{"compound": "BiSbSeTe2", "system": "two-dimensional (2D) nanosheet, +3.2% uniaxial strain in its plane, at right angles to a shortest lattice vector, other dimensions held", "method": "MACE-MPA-0 (machine-learned potential)", "strain energy [meV/atom]": 5.157, "uniaxial stress as force per unit width (positive for tension) [N/m]": 1.582}
{"compound": "GeSi2N4", "space_group": "Pm", "system": "at 5 GPa", "method": "DFT-PBEsol", "lattice constant a [Å]": 7.716, "b-axis lattice constant [Å]": 2.959, "lattice constant c [Å]": 7.744, "D_calc [g cm⁻³]": 3.997, "mean nearest-neighbour distance [Å]": 1.749, "minimum first-shell distance around N [Å]": 1.716}
{"compound": "LiAgF4", "space_group": "P21/c", "system": "at 5 GPa", "method": "DFT-PBEsol", "calculated band gap [eV]": 1.71}
{"compound": "InGaPAs", "space_group": "Pmm2", "method": "PW91", "remark": "without LO-TO splitting", "maximum zone-center phonon frequency (no LO-TO splitting) [cm⁻¹]": 312}
{"compound": "MgGdCo4", "space_group": "F-43m", "method": "PET-OMat-S (machine-learned potential)", "remark": "not the ground state", "mean atomic volume [Å^3/atom]": 14.5}
{"compound": "copper", "method": "GFN1-xTB (tight binding)", "GH [GPa]": 17.60, "VRH Young's modulus [GPa]": 48.85, "single-crystal elastic constant C11 [GPa]": 86.33, "single-crystal elastic constant C12 [GPa]": 65.29, "single-crystal elastic constant C44 [GPa]": 24.85, "Hill-averaged Poisson ratio": 0.387, "expt.": "shear modulus 44 GPa (approximate), Young's modulus 117 GPa (fcc), C11 168.4 GPa (single crystal, 300 K, adiabatic), C12 121 GPa (fcc, single crystal), C44 75.4 GPa (single crystal, 298 K, adiabatic), Poisson's ratio 0.35 (fcc)"}
{"compound": "GeSi2O6", "space_group": "C2", "system": "-2.4% biaxial strain in the (001) plane", "method": "DFT-PBEsol", "distance from Ge to its farthest first-shell neighbor [Å]": 1.743, "εzz (z normal to the (001) plane) [%]": 0.864}
{"compound": "CeVO3", "space_group": "Pm-3m", "method": "TPSS", "remark": "doubtful", "mean atomic volume [Å^3/atom]": 11.6, "expt.": "volume 11.86 Å³/atom (diffraction)"}
{"compound": "TiGe", "space_group": "F-43m", "method": "PBEsol0", "calculated band gap [eV]": 1.22}
{"compound": "La2AuAgAl6", "space_group": "P4mm", "system": "-1% uniaxial strain along [010]", "method": "PET-OMAD-S (machine-learned potential)", "mean atomic volume [Å^3/atom]": 20.3}
{"compound": "TaNb2Sb3", "space_group": "Cm", "method": "PET-OMat-S+D3(BJ) (machine-learned potential)", "GH [GPa]": 63.64, "VRH Young's modulus [GPa]": 165.9, "Hill-averaged Poisson ratio": 0.303, "vL (polycrystal) [km/s]": 4.809, "shear sound speed (polycrystalline) [km/s]": 2.555, "θD from elastic constants [K]": 309.2}
{"compound": "Zn5S2SeTe2", "space_group": "I-4m2", "method": "PBE+D3(BJ)", "remark": "doubtful: it includes the strain energy of another functional's geometry", "formation enthalpy [eV atom⁻¹]": -0.58}
{"compound": "Ce2GaSb4As", "space_group": "I4mm", "method": "DFT (LDA)", "average DOS within approximately ±0.2 eV of the Fermi level [states/eV per atom]": 1.136}
{"compound": "CdI2-type platinum(IV) selenide", "system": "at 1 GPa", "method": "PBE+D3(BJ)", "bulk resistivity × MFP, basal plane [10⁻¹⁶ Ω m²]": 26.45, "(ρλ)_c [10⁻¹⁶ Ω m²]": 30.18}
{"compound": "SnSi2O6", "space_group": "C2", "method": "DFT (LDA)", "calculated minimum direct band gap [eV]": 3.428}
{"compound": "lanthanum scandium oxide", "space_group": "C2/m", "system": "at 6 GPa", "method": "DFT-PBE", "calculated band gap [eV]": 3.73, "expt.": "LaScO3 (Pnma) at ambient pressure: band gap 6.0 eV (onset of optical conductivity)"}
{"compound": "PbCdBr4", "space_group": "P2/m", "method": "GLLB-SC", "reciprocal of the direction-averaged inverse hole effective mass [m_0]": 1.242}
{"compound": "Na4Au2SbAs", "space_group": "Amm2", "method": "DFT-PBE", "formation enthalpy [eV atom⁻¹]": -0.48}
{"compound": "FeSe", "system": "sheet", "method": "PW91+SOC", "remark": "doubtful", "vacuum work function [eV]": 4.43}
{"compound": "Ga8Se7S", "space_group": "P3m1", "system": "+1% biaxial strain in the (0001) plane", "method": "PBE+D3(BJ)", "mean atomic volume [Å^3/atom]": 24.4}
{"compound": "KGaSSe", "system": "two-dimensional (2D) nanosheet", "method": "MS2", "remark": "doubtful", "vacuum work function [eV]": 5.92}
{"compound": "lutetium orthoniobate", "space_group": "P2/c", "method": "DFT (r2SCAN)", "bulk modulus B [GPa]": 167}
{"compound": "ilmenite cadmium metatitanate", "space_group": "R-3", "method": "DFT (r2SCAN)", "static dielectric constant ε0": 20.6, "expt.": "static permittivity 20 (powder, along c, infrared reflectance)"}
{"compound": "Hf2SiN4", "space_group": "I-42d", "method": "PET-OMAD-S+D3(BJ) (machine-learned potential)", "remark": "without LO-TO splitting", "maximum zone-center phonon frequency (no LO-TO splitting) [cm⁻¹]": 857}
{"compound": "InGaSe2", "system": "two-dimensional (2D) nanosheet, +1.6% uniaxial strain along a shortest lattice vector", "method": "DFT-PBEsol", "remark": "doubtful", "conduction band minimum below the vacuum level [eV]": 4.29}
{"compound": "K2AuAs", "space_group": "Cmcm", "method": "DFT-PBEsol", "CBM effective mass [m_0]": 0.27}
{"compound": "Ga2Al3As4Sb", "space_group": "R3m", "method": "DFT-PBEsol", "remark": "doubtful: the gap is so narrow that the bands may be inverted", "reciprocal of the direction-averaged inverse hole effective mass [m_0]": 0.188}
{"compound": "ScAlN2", "space_group": "R3m", "method": "PET-OMAD-S (machine-learned potential)", "GH [GPa]": 63.71, "VRH Young's modulus [GPa]": 169.1, "single-crystal elastic constant C11 [GPa]": 271.5, "single-crystal elastic constant C12 [GPa]": 107.7, "single-crystal elastic constant C13 [GPa]": 97.01, "single-crystal elastic constant C33 [GPa]": 324.3}
{"compound": "Ge2STe", "space_group": "Cm", "system": "-1.2% uniaxial strain along [100]", "method": "hybrid DFT (HSE06)", "calculated minimum direct band gap [eV]": 0.948}
{"compound": "ZrHfTa2Si2", "space_group": "Amm2", "system": "at 6 GPa", "method": "DFT (LDA)", "average DOS within approximately ±0.2 eV of the Fermi level [states/eV per atom]": 0.741}
{"compound": "Be3Cd2Zn2S7", "space_group": "R3m", "method": "MACE-MPA-0+D3(BJ) (machine-learned potential)", "GH [GPa]": 29.59, "VRH Young's modulus [GPa]": 78.85, "single-crystal elastic constant C11 [GPa]": 118.4, "single-crystal elastic constant C12 [GPa]": 51.60, "single-crystal elastic constant C13 [GPa]": 50.49, "single-crystal elastic constant C33 [GPa]": 172.5}
{"compound": "Ti6InPb", "space_group": "P-6m2", "system": "-3% biaxial strain in the (11-20) plane, other dimensions held", "method": "DFT (LDA)", "mean nearest-neighbour distance [Å]": 2.766, "minimum first-shell distance around In [Å]": 2.814, "distance from In to its farthest first-shell neighbor [Å]": 2.897}